Calculated properties

Q: What does sX-LDA give for the (10-10) facet of trigonal strontium cadmium oxide (Sr2CdO3) (P-3m1, #164) (thickness t = 15.4 Å) (remark: doubtful: the cells may differ in a second way, such as a distortion that only some of them made, so their differences needn't come from the stated change)?
A: The CBM depth below vacuum is 2.16 eV.

As measured, Rb2MnF5 (P4/mmm) has an ordered moment of 3.3 μB (for Mn, neutron powder diffraction).
Task: estimate the PBEsol+SOC result for tetragonal rubidium manganese fluoride (Rb2MnF5) (P4/mmm, #123).
Answer: largest single-site spin moment (m_max) 3.569 μB and highest atom-resolved orbital moment m_L in absolute value 0.032 μB

Q: What does r2SCAN give for Ba8Ir4Cu3Au (R3m)?
A: The density is 6.455 g cm⁻³, the mean nearest-neighbor separation is 2.885 Å, the unit-cell parameter a is 8.896 Å, the c lattice constant is 25.39 Å, the average distance from Cu to its 3 nearest neighbors is 2.527 Å and the average distance from Au to its 3 nearest neighbors is 2.698 Å.

Q: What does PBEsol+DMFT give for monoclinic intermetallic Y2Co2Ga (C2/c, #15)?
A: The highest long-lived on-site d-electron moment in the paramagnetic (PM) phase is 0.238 μB, the maximum instantaneous local moment of a d shell is 1.451 μB and the effective mass enhancement is 1.337.

Experiment gives Sn (I41/amd) a mean surface energy of 0.68 J/m² (solid at melting point).
Q: What does PET-OMAD-S (machine-learned potential) give for the (11-20) facet of hcp tin (P63/mmc, #194) (thickness t = 10.1 Å)?
A: The surface formation energy is 0.42 J m⁻².

Q: What does r2SCAN+rVV10 give for a substitutional Cl dopant (Cl_C) in 3R graphite (carbon) (1/50 substitution)?
A: The unit-cell parameter a is 2.467 Å and the c lattice constant is 10.18 Å.

Q: What does PET-OMat-S (machine-learned potential) give for a neutral Fe antisite on the Ga site (Fe_Ga) in cubic intermetallic Fe3Ga (Pm-3n, #223) (in the gallium-rich limit, using a cell of 32 atoms)?
A: The E_form is 0.74 eV.

Task: estimate the HSE06 result for the (010) facet of B19′ TiPd (thickness t = 6.8 Å).
Answer: calculated bandgap 0.00 eV

Q: What does HSEsol give for the (0001) facet of trigonal manganese gallium silicide (Mn2Ga2Si) (P-3m1, #164) (thickness t = 10.0 Å) (remark: doubtful: it includes the strain energy of another functional's geometry)?
A: The surface formation energy is 1.34 J m⁻².

Q: What does HSE06 give for ZnCd3Si4As8 (C2)?
A: The average volume per atom is 23.4 A^3/atom.

Task: estimate the SevenNet-l3i5 (machine-learned potential) result for tetragonal intermetallic NbV4Mn5 (P4/mmm, #123) (remark: without LO-TO splitting).
Answer: highest Γ-point phonon frequency 327 cm-1

Q: What does r2SCAN give for Al2MnWO8 (Cmmm)?
A: The largest single-site spin moment (m_max) is 2.591 μB.